{"formula": "Fe2N", "sg": "Pnnm", "xc": "DFT-r2SCAN", "volume per atom [Å^3/atom]": 10.0, "observed": "Fe2N (P-31m): volume = 9.75 Å³/atom (diffraction)"}
{"formula": "indium selenide InSe", "sg": "R3m", "xc": "HSE06+D3", "volume per atom [Å^3/atom]": 28.1}
{"formula": "ZnC2N3", "sg": "C2/m", "xc": "r²SCAN+rVV10", "volume per atom [Å^3/atom]": 17.2}
{"formula": "ScAlO3", "sg": "R3c", "xc": "DFT-r2SCAN", "volume per atom [Å^3/atom]": 9.8, "observed": "ScAlO3 (Pnma): volume = 9.30 Å³/atom (diffraction)"}
{"formula": "NICl", "sg": "C2/m", "xc": "r²SCAN+rVV10", "volume per atom [Å^3/atom]": 30.3}
{"formula": "barium bismuth scandium oxide Ba2BiScO5", "sg": "I4mm", "xc": "DFT-r2SCAN", "volume per atom [Å^3/atom]": 16.8}
{"formula": "scandium phosphide ScP", "sg": "P-6m2", "xc": "DFT-r2SCAN", "volume per atom [Å^3/atom]": 19.6, "observed": "ScP (Fm-3m): volume = 18.74 Å³/atom (diffraction)"}
{"formula": "NiSO4", "sg": "Cmcm", "xc": "r²SCAN+rVV10", "volume per atom [Å^3/atom]": 10.4, "observed": "volume = 10.68 Å³/atom (diffraction)"}
{"formula": "sodium scandium oxide NaScO2", "sg": "C2/c", "xc": "r²SCAN+rVV10", "volume per atom [Å^3/atom]": 11.2, "observed": "NaScO2 (R-3m): volume = 11.77 Å³/atom (diffraction)"}
{"formula": "cesium silver antimonide Cs3Ag3Sb2", "sg": "R-3m", "xc": "DFT-PBEsol", "volume per atom [Å^3/atom]": 35.6}
{"formula": "calcium nickel boride CaNi2B2", "sg": "I4/mmm", "xc": "DFT-r2SCAN", "volume per atom [Å^3/atom]": 12.3}
{"formula": "lithium copper thorium iodide LiCuThI6", "sg": "R3", "xc": "r²SCAN+rVV10", "volume per atom [Å^3/atom]": 37.0}
{"formula": "AlNbO4", "sg": "F-43m", "xc": "DFT-r2SCAN", "volume per atom [Å^3/atom]": 23.6}
{"formula": "NaPb2SbTe4", "sg": "Cm", "xc": "r²SCAN+rVV10", "volume per atom [Å^3/atom]": 32.8}
{"formula": "NH4Cl", "sg": "P-43m", "xc": "DFT-r2SCAN", "volume per atom [Å^3/atom]": 9.4}
{"formula": "calcium thallium oxide CaTl4O2", "sg": "P-3m1", "xc": "DFT-r2SCAN", "volume per atom [Å^3/atom]": 22.9}